DFT results

Sc4C3 in R-3m, No. 166 by DFT-PBEsol -> lowest optical-branch frequency at the BZ center (negative for an imaginary mode) 101.2 1/cm
zinc-blende BP in F-43m, -4.5% biaxial strain in the (111) plane by DFT-PBEsol -> cell parameter a 4.405 Å, density ρ 3.254 g/cm³, mean nearest-neighbour distance 1.894 Å, shortest center-to-vertex distance in the P coordination polyhedron 1.894 Å, longest P bond length in the first coordination shell 1.948 Å, out-of-plane strain ε_⊥ for the (111) orientation 1.085 %; vs experiment: unstrained BP (F-43m): density 2.89 g/cm³; unstrained BP (zincblende, F-43m): a = 4.538 Å (298 K)
TaNb2N3 in P-62m, No. 189, lattice fixed to that of TaW2N3 by WC -> electronic density of states near the Fermi level (within about 0.2 eV) 0.079 states/eV per atom
YHg2 in P6/mmm, No. 191 by DFT-PBEsol -> average volume per atom 23.1 A^3/atom; vs experiment: volume 23.23 Å³/atom (diffraction)
Sc3GaN4 in I4/mmm, No. 139 by PET-OMAD-S (machine-learned potential) -> c44 159.6 GPa, VRH Poisson's ratio 0.206, polycrystalline longitudinal sound velocity 8.877 km/s, shear sound speed (polycrystalline) 5.404 km/s, elastic Debye temperature θ_D 804.7 K
beta-cristobalite SiO2 in I-42d, No. 122 by non-SCC DFTB (tight binding) -> average volume per atom 14.1 A^3/atom; vs experiment: SiO2 (P3121): volume 12.58 Å³/atom (diffraction)
Cu3LaAl2O6 in C2/m, No. 12 by SevenNet-l3i5 (machine-learned potential) -> average volume per atom 12.4 A^3/atom
zinc-blende GaP, (111) plane strained biaxially by -2% by DFT (LDA) -> calculated minimum direct energy gap 1.784 eV; vs experiment: unstrained GaP (zincblende, F-43m): smallest direct gap 2.78 eV (300 K)
Ru4Al3Si in Im-3m, No. 229 by PET-OMAD-S (machine-learned potential) -> shear sound speed (polycrystalline) 3.658 km/s, elastic Debye temperature θ_D 518.3 K
NiCuRu in P3m1, No. 156 by DFT-PBEsol -> average volume per atom 11.9 A^3/atom
B1 MgO by WC -> calculated electronic band gap 4.63 eV; vs experiment: band gap 7.6 eV
TaVW2 in P4/mmm by DFT-PBEsol -> lowest optical-branch frequency at the BZ center (negative for an imaginary mode) 138.8 1/cm, phonon-limited in-plane resistivity ρ_ab at 300 K 6.400 μΩ-cm, phonon-limited resistivity along the c axis at 300 K 6.516 μΩ-cm, electron-phonon coupling constant λ 0.407, mean free path of electrons at 300 K 10.99 nm
BeSnS2 in P-4m2, No. 115 by DFT-PBEsol -> average volume per atom 20.9 A^3/atom
D022 TiAl3 in I4/mmm by DFT-PBEsol -> compression modulus 111 GPa; vs experiment: bulk modulus 105.6 GPa (tI8, polycrystal, average of single-crystal constants)
CaMg2Sb2 in P-3m1, No. 164 by PBEsol+D3(BJ) -> hole effective mass m_h* harmonically averaged over directions 0.212 m₀
Zn2SSe in P3m1, No. 156, (0001) plane strained biaxially by +0.8% by DFT-PBEsol -> cell parameter a 3.906 Å, lattice parameter c 6.339 Å, density ρ 4.794 g/cm³, mean nearest-neighbour distance 2.355 Å, shortest center-to-vertex distance in the Se coordination polyhedron 2.418 Å, longest Se bond length in the first coordination shell 2.446 Å
ZrWC in P3m1, No. 156 by DFT-PBEsol -> elastic Debye temperature θ_D 340.6 K
RhIrAl2 in P4/mmm, No. 123 by DFT (LDA) -> formation enthalpy -1.04 eV/atom
LiGaGe in F-43m, No. 216 by vdW-DF-cx -> formation enthalpy -0.29 eV/atom
IrCu in P-6m2, No. 187 by DFT-PBEsol -> cell parameter a 2.653 Å, lattice parameter c 4.270 Å, density ρ 16.32 g/cm³, mean nearest-neighbour distance 2.628 Å
CsCl-type RhMg in Pm-3m, No. 221 by DFT-PBE -> formation enthalpy -0.33 eV/atom
hexagonal close-packed Mg by DFT-r2SCAN -> ρλ figure of merit for c-axis transport 9.639 10⁻¹⁶ Ω m²
TiSi2C3 in I-4m2, No. 119 by DFT-PBE -> average volume per atom 11.5 A^3/atom
ScAlN2 in P4/nmm, No. 129, (001) plane strained biaxially by +0.8% by DFT-r2SCAN -> average volume per atom 10.1 A^3/atom